DFT results

Q: What does SevenNet-0 (machine-learned potential) give for Sr₂CdSb₂ in Cmc2₁, no. 36?
A: The volume is 34.3 Å³/atom.

Q: What does r2SCAN+SOC give for AgInSn in Amm2, no. 38?
A: The volume is 23.0 Å³/atom.

Q: What does r2SCAN+rVV10 give for Nb₂CrZn in P4/mmm, no. 123?
A: The volume is 15.3 Å³/atom.

Task: estimate the HSE12 result for Ag₃In₂ in P-3m1, no. 164.
Answer: density of states within about 0.2 eV of the Fermi level 0.222 states/eV per atom

Task: estimate the r2SCAN meta-GGA result for Sn₂Ge₅C in R3m, no. 160.
Answer: density of states within about 0.2 eV of the Fermi level 0.225 states/eV per atom, elastic constant C11 73.06 GPa, elastic constant C12 35.18 GPa, elastic constant C13 6.91 GPa, elastic constant C33 68.87 GPa and elastic constant C44 0.46 GPa

Task: estimate the DFT (PBEsol) result for Cd6HgS6Se in R3m.
Answer: lowest optical phonon at the zone centre (negative if imaginary) 18.90 cm⁻¹

Q: What does rVV10 give for YTeI in Pmmn, no. 59?
A: The lowest optical phonon at the zone centre (negative if imaginary) is 40.33 cm⁻¹.

Task: estimate the r2SCAN meta-GGA result for BN in Fmm2.
Answer: calculated smallest direct gap 5.210 eV
Measurements on BN (hexagonal (h-BN), P63/mmc) find a smallest direct gap of 6.45 eV (film, doped, 300 K, photocurrent excitation spectroscopy).